Calculated properties

crystal  space group  case  lab value  functional  remark  result
Mg$_{10}$GeBi  No. 5  -  -  r²SCAN  -  DOS near E$_{F}$ (about ±0.4 eV) 0.417 states/eV per atom
Hf$_{3}$N$_{2}$O$_{3}$  No. 63  under uniaxial strain of -0.75% in the [100] direction  -  r²SCAN  -  electron band mass 0.94 m_e
BiVO$_{4}$ (bismuth vanadium oxide)  No. 65  -  -  PBEsol  doubtful  DOS near E$_{F}$ (about ±0.2 eV) 0.097 states/eV per atom
Al$_{3}$P$_{2}$As  No. 119  -  -  GFN1-xTB (tight binding)  -  second-order elastic constant C$_{44}$ 45.47 GPa; Poisson's ratio (Voigt–Reuss–Hill average) 0.284; Vickers hardness predicted by an empirical model 5.255 GPa; polycrystalline longitudinal sound velocity 6.414 km/s; isotropic aggregate V$_{S}$ 3.520 km/s; elastic Debye temperature θ$_{D}$ 420.4 K
Sn$_{6}$SiC$_{5}$  No. 8  under 6 GPa  -  r²SCAN  -  first-shell Sn bond distance (max.) 3.732 Å; volume strain ε$_{V}$ -12.17 %
Hg3S2Se  I-4m2  -  -  Stillinger-Weber (force field)  -  Voigt–Reuss–Hill shear modulus 22.16 GPa; Young's modulus (Voigt–Reuss–Hill average) 59.43 GPa; second-order elastic constant C$_{11}$ 94.72 GPa; second-order elastic constant C$_{12}$ 40.96 GPa; second-order elastic constant C$_{13}$ 51.08 GPa; second-order elastic constant C$_{33}$ 84.11 GPa
Mg4SSe3  P-6m2  -  -  r²SCAN  -  frequency of the lowest Γ-point optical mode (negative values denote imaginary frequencies) 71.92 cm⁻¹; mean electronic dielectric constant ε$_{∞}$ 4.482; zero-frequency electronic refractive index (directional average) 2.117; linear birefringence (e-ray index minus o-ray index) 0.150
InAlP2  P-4m2  -3% uniaxial strain along [001]  -  PBEsol  -  cell length a 4.051 Å; cell length c 5.495 Å; density 3.752 g/cc; mean NN distance 2.414 Å; shortest P–neighbor distance in the first coordination shell 2.379 Å; first-shell P bond distance (max.) 2.520 Å
AuZn3  P-6m2  -  AuZn3 (Pm-3n): volume = 15.43 Å³/atom (diffraction)  MACE-MPA-0 (machine-learned potential)  -  average volume per atom 15.9 A^3/atom
intermetallic Pd$_{3}$Ag$_{3}$Sn$_{2}$  No. 166  using the Pd$_{3}$Cu$_{3}$Sn$_{2}$ cell parameters  -  PBE  -  computed E$_{g}$ 0.00 eV
BaSbCl  No. 9  under uniaxial strain of +1% in the [010] direction  -  PBEsol  without LO-TO splitting  maximum zone-center phonon frequency (no LO-TO splitting) 159 cm⁻¹
SnZn$_{2}$GeO$_{6}$  No. 146  -1.6% equibiaxial strain in (0001)  -  HSE06@PBE  -  computed min. direct gap 3.368 eV
K3PBr6  Fm-3m  at 1 GPa  -  SevenNet-0 (machine-learned potential)  -  average volume per atom 34.8 A^3/atom
intermetallic TiNiCu$_{2}$Al$_{8}$  No. 89  biaxially strained by +2.4% in the (110) plane, cell otherwise fixed  -  PBEsol  -  DOS near E$_{F}$ (about ±0.4 eV) 0.460 states/eV per atom; energy relative to the unstrained structure 11.24 meV/atom; avg. in-plane stress (+ = tension) 4.772 GPa
LiGaNCl  R3m  -  -  PBE+D3(BJ)  -  computed E$_{g}$ 2.35 eV
Ti$_{2}$NbMoN$_{4}$ (titanium niobium molybdenum nitride)  No. 156  under uniaxial strain of +1% in the [1-100] direction  -  WC  -  DOS near E$_{F}$ (about ±0.2 eV) 0.649 states/eV per atom